Calculated properties

hexagonal AlB$_3$N$_4$ in P-6m2, under an applied pressure of 6 GPa
functional: r2SCAN
calculated bandgap energy: 0.00 eV

Ge$_2$S$_5$SbSc, 2D slab, biaxial in-plane strain ε = +1%
functional: HSE06
calculated bandgap energy: 1.18 eV

Nb2Cr2CN in P4mm
functional: PBEsol
calculated bandgap energy: 0.00 eV

GaAlN2 in Cm, +1% biaxial strain in the (010) plane
functional: PBE
calculated bandgap energy: 2.65 eV

HfZrF8 in P2
functional: HSE06@PBE
calculated bandgap energy: 8.47 eV

orthorhombic Co$_2$HfO$_8$W in Amm2
functional: PBEsol
remark: not the ground state; doubtful: the gap is so narrow that the bands may be crossed or inverted
calculated bandgap energy: 0.11 eV

half-Heusler LiNZn, biaxially strained by -0.8% in the (110) plane
functional: PBEsol
calculated bandgap energy: 0.72 eV
experiment: unstrained LiNZn (F-43m): band gap = 1.91 eV (at an unstated temperature)

alpha-quartz GeO$_2$ in P3$_2$21
functional: HSE06
calculated bandgap energy: 5.34 eV
experiment: band gap = 6.6 eV (hexagonal, quartz type)

trigonal C$_3$Ge$_2$Si$_4$Ta in P3m1
functional: rVV10
calculated bandgap energy: 0.00 eV

trigonal Co$_5$Cu in P-3m1, biaxially strained by -1.6% in the (0001) plane
functional: PBE
calculated bandgap energy: 0.00 eV

cubic O$_2$Ti in Fm-3m, in the HfO$_2$ lattice
functional: HSE06
calculated bandgap energy: 2.38 eV
experiment: unstrained O2Ti (phase not stated): band gap = 3.0 eV (bulk)

tetragonal Cl$_6$Cs$_2$PbSn in P4/mmm, biaxially strained by +2% in the (001) plane
functional: HSE06
calculated bandgap energy: 1.85 eV

cubic perovskite O$_3$SnSr
functional: RPBE
calculated bandgap energy: 1.45 eV
experiment: O3SnSr (Pnma): optical gap = 3.88 eV (298 K, direct allowed transition, undoped, UV-visible absorption)

marcasite-type RuAs2 in Pnnm
functional: GW (G0W0 from PBE)
calculated bandgap energy: 0.81 eV
experiment: band gap = 0.8 eV

AlPN2 in P-6m2
functional: PBE+D2
calculated bandgap energy: 0.00 eV

rhombohedral KNbO$_3$
functional: HSE06
calculated bandgap energy: 3.77 eV

tetragonal LuO$_4$Ta in P-4m2, under an applied pressure of 12 GPa
functional: GW (G0W0 from PBE)
remark: doubtful
calculated bandgap energy: 1.91 eV

rhombohedral AlMg$_2$Mn$_3$Se$_8$ in R-3m
functional: PBE
calculated bandgap energy: 0.00 eV

As$_2$SSb$_2$Te$_5$, 2D slab
functional: HSE06@PBE
calculated bandgap energy: 0.60 eV

monoclinic Ge$_3$N$_8$Sn$_3$ in Pm, ε$_{biax}$ = +2.25% in the (100) plane, all other strains zero
functional: PBE
calculated bandgap energy: 0.25 eV

tetragonal AuNa$_5$O$_2$S in P4/mmm, ε$_{biax}$ = -2.4% in the (001) plane, all other strains zero
functional: PBE
calculated bandgap energy: 2.11 eV

orthorhombic ZnGeN2 in Pna21, +3% shear strain between [001] and [010]
functional: PBE+D3(BJ)
calculated bandgap energy: 1.84 eV
experiment: unstrained ZnGeN2 (beta-NaFeO2-type orthorhombic, Pna21): band gap = 3.4 eV (powder, UV-vis diffuse reflectance)

orthorhombic Ge$_4$SiSn$_3$ in Amm2, under uniaxial strain of +1.6% in the [001] direction
functional: PBE+SOC
calculated bandgap energy: 0.00 eV

tetragonal KO$_6$Ti$_2$Y in P4/mmm, in the KYHf$_2$O$_6$ lattice
functional: TPSS
calculated bandgap energy: 1.51 eV

HgSnSe2 in R-3m
functional: HSEsol
calculated bandgap energy: 0.00 eV

SnCdSe2, sheet
functional: WC
calculated bandgap energy: 1.40 eV

orthorhombic tridymite (O$_2$Si) in C222$_1$, under uniaxial strain of +4.5% in the [010] direction
functional: GW (G0W0 from PBEsol)
calculated bandgap energy: 8.63 eV
experiment: unstrained O2Si (α-quartz, P3121): band gap = 8.9 eV

MoSe$_4$W, 2D slab, +3.6% in-plane uniaxial strain perpendicular to the shortest lattice vector, other dimensions fixed
functional: PBEsol
calculated bandgap energy: 1.40 eV

orthorhombic OOsSn in Pmn2$_1$, biaxially strained by +1.2% in the (001) plane
functional: r2SCAN
calculated bandgap energy: 0.70 eV

Ta10Ge3Si3 in Fmm2, +2.4% uniaxial strain along [100]
functional: PBE
calculated bandgap energy: 0.00 eV

trigonal MoSSeTe$_2$W in P3m1, ε$_{biax}$ = +4.5% in the (0001) plane, all other strains zero
functional: LDA
calculated bandgap energy: 0.00 eV

orthorhombic HfO$_4$Si in Cmmm
functional: PBEsol
calculated bandgap energy: 1.75 eV
experiment: HfO4Si (amorphous): band gap = 6.0 eV